WC gives Pb2Hf2ZrO8 (C2/m) (under 15 GPa) a calculated lowest direct band-gap energy E_dir of 3.083 eV.
rev-vdW-DF2 gives Cu4HfZrSe6 (Pm) a calculated lowest direct band-gap energy E_dir of 0.341 eV.
HISS gives alpha-La2WO6 (under biaxial strain of -2.25% in the (001) plane) a calculated lowest direct band-gap energy E_dir of 5.094 eV.
HSE06 gives InGa4P2As3 (Imm2) a calculated lowest direct band-gap energy E_dir of 1.435 eV.
HSE06@PBE gives InAl3P3Sb (Pmm2) ([001] axis strained uniaxially by -1%) a calculated lowest direct band-gap energy E_dir of 1.575 eV.
optB88-vdW gives InB2N3 (P6_3/m) a calculated lowest direct band-gap energy E_dir of 1.957 eV.
vdW-DF3-opt1 predicts that SnSeTe (I2_12_12_1) (remark: doubtful: it relaxed to a cell whose proportions differ from the given one's by over 8%) has a calculated lowest direct band-gap energy E_dir of 0.635 eV.
MVS gives C2H2N2S2 (Pbca) (under 3 GPa) (remark: doubtful: the cells may differ in a second way, such as a distortion that only some of them made, so their differences needn't come from the stated change) a calculated lowest direct band-gap energy E_dir of 3.085 eV.
r2SCAN+rVV10 gives Zn8Te3Se5 (Cm) a calculated lowest direct band-gap energy E_dir of 1.486 eV.
HSE06 gives ScInAl2N4 (Cmmm) (at 6 GPa) a calculated lowest direct band-gap energy E_dir of 3.931 eV.
PBEsol+D3(BJ) gives tetrafluorobenzene (P2_1/c) (under 4 GPa) a calculated lowest direct band-gap energy E_dir of 4.038 eV.
PBEsol predicts that AuCuBi2O2Se2 (P-4m2) (remark: doubtful: the gap is so narrow that the bands may be crossed or inverted) has a calculated lowest direct band-gap energy E_dir of 0.352 eV.
HSE12 predicts that PbBeZn2Te4 (P3m1) has a calculated lowest direct band-gap energy E_dir of 1.986 eV, a directionally averaged hole effective mass (harmonic mean) of 0.362 m_0 and a median photon energy hν for optical transitions of 4.929 eV.
evGW@r2SCAN gives C6H2B2Cl2Se4 (P-1) (under 2 GPa) a calculated lowest direct band-gap energy E_dir of 5.006 eV.
r2SCAN+D3(BJ) gives C6H14S5 (C2) (under 3 GPa) a calculated lowest direct band-gap energy E_dir of 3.906 eV.
LDA predicts that Cd4SSe2Te (Amm2) (under 8 GPa) (remark: doubtful: the gap is so narrow that the bands may be crossed or inverted) has a calculated lowest direct band-gap energy E_dir of 0.105 eV.
HSE06 gives Ag2SiTe3 (Cc) a calculated lowest direct band-gap energy E_dir of 1.051 eV.
DD-r2SCANH predicts that Na3AuTe2 (I4_132) ([111] axis strained uniaxially by +3.6%) has a calculated lowest direct band-gap energy E_dir of 3.519 eV.
HSE06 predicts that BST50 (Pmm2) has a calculated lowest direct band-gap energy E_dir of 3.884 eV. When BaSrTi2O6 (alloy, Pm-3m) is measured, the smallest direct gap is 3.96 eV (film, optical transmittance).
DD-r2SCANH gives TlNbF8 (Amm2) a calculated lowest direct band-gap energy E_dir of 6.349 eV.
r2SCAN+rVV10 gives TiSnPtS6 (P3m1) a calculated lowest direct band-gap energy E_dir of 0.671 eV.
DD-RSH-CAM gives RbMgCuTe2 (I-4m2) (+3% uniaxial strain along [110]) a calculated lowest direct band-gap energy E_dir of 3.076 eV.
CAM-B3LYP+SOC gives TlLuTe2 (P6_3/mmc) (at the lattice parameters of CsLuTe2) a calculated lowest direct band-gap energy E_dir of 4.522 eV, a polycrystalline shear modulus in the Voigt-Reuss-Hill approximation of 9.60 GPa, an aggregate Young's modulus Y (VRH) of 24.42 GPa, a stiffness matrix element C11 of 44.26 GPa, a stiffness matrix element C12 of 11.65 GPa and a stiffness matrix element C13 of 3.94 GPa.
HSE06 predicts that NaIn4I5 (R-3m) (+3.6% biaxial strain parallel to (0001), zero out-of-plane strain) has a calculated lowest direct band-gap energy E_dir of 2.307 eV.